First-principles data

PBE predicts that ZnCuRh4O8 (zinc copper rhodium oxide) in F-43m has a V/N of 11.4 Å3/atom.

PBE gives rocksalt germanium monosulfide in Fm-3m a V/N of 20.0 Å3/atom. In the lab, GeS (Pnma) shows a volume of 20.54 Å³/atom (diffraction).

PET-OMat-S (machine-learned potential) predicts that BaPdF4 (barium palladium fluoride) in I4/mcm ((110) biaxial strain, ε∥ = -2.25%, ε⊥ = 0) has an energy relative to the unstrained structure of 7.361 meV per atom and an average in-plane normal stress (+ tensile, − compressive) of -3.076 GPa.

PBEsol gives La2RuAlO6 (lanthanum ruthenium aluminum oxide) in R-3 (uniaxial [0001] strain of -1%) a mean strain normal to the load axis of 0.324 %.

PBE+U gives Cs2LiMn3F12 (cesium lithium manganese fluoride) in R-3m an a-axis lattice constant of 7.586 angstrom and a unit cell dimension c of 17.49 angstrom.

r²SCAN predicts that La2ScAl3O9 (lanthanum scandium aluminum oxide) in Cmmm has a D_calc of 5.848 g/cm^3, an average nearest-neighbor distance of 2.001 angstrom, an a-axis lattice constant of 5.283 angstrom, a unit-cell parameter b of 15.78 angstrom, a unit cell dimension c of 3.731 angstrom and an avg. NN distance at the Sc site (12 neighbors) of 2.592 angstrom.

PBE+U gives Ba3FeNb2O9 in C2/m a net magnetic moment μ of 0.27 μB/atom.

PBEsol predicts that BVC2 in P63mc (remark: without LO-TO splitting) has an ω_max(Γ) of 783 1/cm.

SevenNet-0 (machine-learned potential) predicts that Sr2HfNbO6 in I4/m has a V/N of 13.7 Å3/atom.

PBE predicts that wurtzite gallium(III) phosphide (remark: doubtful) has an ε(0) of 12.5. Experimentally, GaP (cubic, F-43m) has a static permittivity of 11.1.

PBEsol predicts that Ti6AlInC2 in Pmma has an a-axis lattice constant of 5.893 angstrom, a unit-cell parameter b of 4.170 angstrom, a unit cell dimension c of 11.80 angstrom, a D_calc of 5.188 g/cm^3, an average nearest-neighbor distance of 2.249 angstrom and a shortest Al–neighbor distance in the first coordination shell of 2.888 angstrom.

PBE gives GeC7 in P-43m a bulk modulus B of 319 GPa.